violarite (FeNi2S4) [Fd-3m] by optB86b-vdW → volume 14.5 Å³ per atom; vs experimental value: volume = 15.14 Å³/atom (diffraction)
SnSi4C [P3m1] by rev-vdW-DF2 → volume 18.2 Å³ per atom
Pb2HgSTeSe [Cm] by optPBE-vdW → volume 30.1 Å³ per atom
Fe9CoPt2 [C2/m], (001) biaxial strain, ε = +3% by SevenNet-l3i5 (machine-learned potential) → volume 13.1 Å³ per atom
TaW2Mo3 [I4/mmm] by PET-MAD-S 1.6 (machine-learned potential) → volume 16.2 Å³ per atom
Ta12SnRh3 [Fm-3] by r²SCAN → volume 17.4 Å³ per atom
Cu2ZnGeS3Te [P1], at a pressure of 6 GPa by PET-OMat-S+D3(BJ) (machine-learned potential) → volume 18.7 Å³ per atom
MgY2Ni9 [R3m], -0.75% biaxial strain in the (10-10) plane by r²SCAN (remark: doubtful) → volume 13.5 Å³ per atom
TiWB2 [Amm2] by PET-OMat-S (machine-learned potential) → volume 10.4 Å³ per atom
Ag6SbPS6 [R3] by MACE-MPA-0 (machine-learned potential) → volume 22.8 Å³ per atom
lithium niobate-type magnesium metatitanate, (0001) biaxial strain, ε = +1% by PET-MAD-S 1.6 (machine-learned potential) → volume 10.3 Å³ per atom; vs experimental value: unstrained MgTiO3 (R-3): volume = 10.25 Å³/atom (diffraction)
B2 AgSc [Pm-3m], (001) biaxial strain, ε = +1% by PBEsol → volume 19.5 Å³ per atom; vs experimental value: unstrained AgSc (Pm-3m): volume = 19.86 Å³/atom (diffraction)